Ga4 Hf1 Zn2 Zr1 [I4/mmm, No. 139] (biaxial ε_∥ = +1%, (110) plane) was studied in r2SCAN meta-GGA, where its density of states within about 0.2 eV of the Fermi energy equals 0.242 states/eV per atom, its ΔE vs. the undeformed cell equals 2.340 meV/atom and its direction-averaged in-plane stress σ_ip (positive for tension) equals 2.370 GPa. Within r2SCAN+rVV10, C4H12F4O2S2Sn2 [P-1] (at 4.5 GPa) is found to have a volume of 9.4 Å3/atom. Within GGA-PBEsol, TaNb2Ni2Al7 [Cm] (-1% biaxial strain in the (100) plane) is found to have a volume of 14.7 Å3/atom. Nb1 O8 Rb3 [I-42m, No. 121] was studied in HSE06 hybrid DFT, where its lattice parameter along the a axis equals 7.117 Å, its cell parameter along the c axis equals 8.177 Å, its volumetric mass density equals 3.827 g/cm3 and its ⟨d_NN⟩ equals 1.857 Å. In the lab, it shows a = 7.061, c = 8.063 Å (single crystal, single-crystal X-ray diffraction). Within SOGGA11, O6 Sr2 Ti1 Zr1 [C2/m, No. 12] is found to have an electron effective mass of 0.73 m0. Within HSE06 hybrid DFT, Au2 S4 Sn1 Zn1 [I-42m, No. 121] is found to have a theoretical electronic band gap of 0.32 eV. Within mBEEF, Be1 Cd1 Se3 Zn1 [Imm2, No. 44] (-3.6% [010] uniaxial strain, lateral dimensions fixed) is found to have a ΔE vs. the undeformed cell of 11.36 meV/atom and a uniaxial stress (tension positive) of -4.447 GPa. Within GGA-PBEsol, Bi2 Ge2 Te5 [P1, No. 1] (P1 configuration, 61% heteroatomic pairs) is found to have a theoretical electronic band gap of 0.19 eV. wadsleyite (Mg₂SiO₄) [Imma, No. 74] (+3.6% biaxial strain parallel to (001), zero out-of-plane strain) was studied in HSE06 hybrid DFT, where its theoretical electronic band gap equals 6.09 eV. In experiments on unstrained Mg2SiO4 (forsterite, olivine, Pnma), the band gap is 8.8 eV (approximate). Hf3 Sn2 Ta1 [P-3m1, No. 164] (lattice parameters set to Ti₃TaSn₂ values) was studied in revTPSS, where its density of states within about 0.2 eV of the Fermi energy equals 0.486 states/eV per atom. C₂₂H₂₅Br₂NO₂S₂Ge [P-1, No. 2] was studied in rVV10, where its E_f equals -0.15 eV/atom. Within r2SCAN meta-GGA, As3 Na4 P1 Tl4 [P1, No. 1] is found to have an E_f of -0.25 eV/atom.